DFT results

At the PET-OMAD-S (machine-learned potential) level, CsAu (Pm-3m) (-2.25% uniaxial strain along [111]) shows a volume of 36 A^3/atom. As measured, unstrained CsAu (Pm-3m) has a volume of 38.60 Å³/atom (293 K, diffraction).

At the PBE level, Ag2FBr (Pmmn) shows a volume of 20 A^3/atom.

According to PBE, AlMoN2 (P-3m1) has a volume of 9 A^3/atom.

At the WC level, LiInO2 (I41/amd) (+3% biaxial strain in the (001) plane) shows a volume of 11 A^3/atom.

At the PBEsol level, Hf2TaNb2C5 (C2/m) shows a volume of 11 A^3/atom.

According to PBE+D3(BJ), W4S3Se5 (P3m1) (-1% biaxial strain in the (0001) plane) has a volume of 19 A^3/atom.

According to r2SCAN, alpha-quartz SiO2 (P3221) (+0.5% biaxial strain in the (0001) plane) has a volume of 13 A^3/atom. Experiment gives unstrained SiO2 (P3221) a volume of 12.58 Å³/atom (298 K, diffraction).

At the PBEsol level, NiCuSe2S2 (P2/m) shows a volume of 17 A^3/atom.

According to SevenNet-l3i5 (machine-learned potential), CuIn3 (I4/mmm) has a volume of 23 A^3/atom.

According to PET-OMAD-S (machine-learned potential), Ga3AlPBi3 (Cm) has a volume of 28 A^3/atom.

At the PBEsol level, SnTeO4 (Cmmm) shows a volume of 13 A^3/atom.

At the PET-OMat-S (machine-learned potential) level, Ge2Sb2Te5 (Cm) (+1.2% uniaxial strain along [001]) shows a volume of 33 A^3/atom.